crystal, symmetry, system, functional, remark, result, experiment
rhombohedral WS2, -, -0.8% uniaxial strain along [1-100], rVV10, -, lowest zone-center optical phonon frequency (negative if imaginary) 280.5 cm-1, -
MgCdZn2Se2S2, C2, -, PBEsol, -, lowest zone-center optical phonon frequency (negative if imaginary) 63.31 cm-1, -
tetragonal Au4 B1 C1, P4/mmm, -, HSE06, -, atomic volume 15.0 Å³/atom, -
Sb4Se4TeS, P2/m, -1.5% biaxial strain in the (001) plane, r2SCAN+D3(BJ), -, elastic strain energy 3.671 meV per atom; average of the two in-plane principal stresses (tension taken as positive) -1.445 GPa, -
La6Te4SO, C2/m, -, PBEsol, -, atomic volume 28.1 Å³/atom, -
orthorhombic C3 Ti2 Zr1, Immm, -, HSE06, -, calculated band gap Eg 0.00 eV, -
rhombohedral Cd3 Se7 Zn4, R3m, -1% biaxial strain in the (0001) plane, GW (G0W0@r2SCAN), -, "calculated direct gap Eg,dir 1.729 eV", -
tetragonal Ga1 Na1 O4 Sn1, I-4, -, DD-r2SCANH, -, calculated band gap Eg 5.82 eV, -
cubic Pt1 Sb2, Fm-3m, -, r2SCAN, -, atomic volume 23.9 Å³/atom, Pt1 Sb2 (Pa-3): volume 22.28 Å³/atom (diffraction)
orthorhombic Ba1 Br5 Sb1 Sr3, Imm2, -0.8% biaxial strain in the (010) plane, r2SCAN+D4, -, "calculated direct gap Eg,dir 1.697 eV", -
monoclinic As1 In3 S2, C2/m, -, PET-MAD-S 1.6 (machine-learned potential), -, atomic volume 22.6 Å³/atom, -
orthorhombic Ag1 O2 Rb1, Pmmm, -, HSE06, without LO-TO splitting, highest optical phonon frequency at Γ 590 cm-1, -
tetragonal Pd2 Si4 Ta1 V1, P4/mmm, -, r2SCAN, -, density ρ 8.383 g/cm³; mean nearest-neighbour (NN) spacing 2.586 Å; length of lattice vector a 4.136 Å; c-axis lattice parameter 6.449 Å; average Ta-site bond length (14 nearest neighbors) 2.840 Å, -
rhombohedral Ag2 Ca1 Ga1, R-3m, -, r2SCAN+SOC, -, DOS near EF (about ±0.2 eV) 0.367 states/eV per atom; mean Fermi velocity ⟨vF⟩ 8.590 10⁵ m/s, -
orthorhombic Cu2 Ge1 Te3, Imm2, -, WC, -, DOS near EF (about ±0.2 eV) 0.193 states/eV per atom, -
orthorhombic Cu2GeSe3, Imm2, -, r2SCAN, -, atomic volume 21.6 Å³/atom, "Cu2GeSe3 (Cc): volume 21.48 Å³/atom (293 K, diffraction)"